Formula; Symmetry; System; Method; Remark; ΔE_f [eV/atom]; expt.
trigonal Zn2CdMgO4; #156; -; SevenNet-l3i5+D3(BJ) (machine-learned potential); -; -1.62; -
Mo2Se2STe; -; two-dimensional (2D) nanosheet; PET-OMAD-S (machine-learned potential); -; -0.64; -
tetragonal Hg2MgTe3; #119; -; PBE+D3; doubtful: it includes the strain energy of another functional's geometry; -0.37; -
monoclinic IrTe2; #12; -; r²SCAN; -; -0.36; -
monoclinic In2GaBAlSb5; #5; -; LDA; doubtful: it includes the strain energy of another functional's geometry; 0.07; -
CoCu3; C2/c; -; PBEsol; -; 0.11; -
trigonal ZnCd2HgO4; #156; -; r²SCAN; doubtful: it includes the strain energy of another functional's geometry; -1.00; -
MgIn2Sn; Cmmm; -; r²SCAN; -; -0.01; -
rhombohedral SiGe7; #146; -; r²SCAN; -; 0.18; -
BiSbTe3; R3m; sheet, 1 layer; r²SCAN+D3(BJ); doubtful: it includes the strain energy of another functional's geometry; -0.13; -
triclinic Ga5Al3Te2Se2S4; #1; -; PBEsol; -; -0.51; -
MoB; I41/amd; -; PBEsol; -; -0.57; formation enthalpy -103.9 kJ/mol (powder, 298 K)
Sc2BiAlO6; R-3; -; AM05; -; -2.70; -
Rb2SBr3I3; R3m; -; PET-MAD-S 1.6 (machine-learned potential); -; -0.94; -
orthorhombic SrCsCl3; #63; -; PBE+D3; doubtful: it includes the strain energy of another functional's geometry; -2.64; -
SnGe2Si5; Amm2; -; PBE; -; 0.08; -
rhombohedral GaBiCS; #160; two-dimensional (2D) nanosheet, 1L; PBE+D3(BJ); -; 0.22; -
hexagonal MgCsCl3; #194; -; PBEsol; -; -2.05; -
CuPt-ordered InGaP2; R3m; -; MS2; doubtful: it includes the strain energy of another functional's geometry; -0.27; -
La4Mn3Co5Ge4; R3m; -; PET-OMat-S (machine-learned potential); -; -0.32; -
monoclinic SnGe3Si8; #5; -; LDA; doubtful: it relaxed to a cell whose proportions differ from the given one's by over 8%; 0.05; -
monoclinic InScY2Ba4Se10; #8; -; LDA; doubtful: it includes the strain energy of another functional's geometry; -1.78; -
trigonal IrAsI; #156; two-dimensional (2D) nanosheet, 1L; PBE+D3(BJ); -; 0.11; -
triclinic Al12Mo2WTi; #2; -; PBE; -; -0.29; -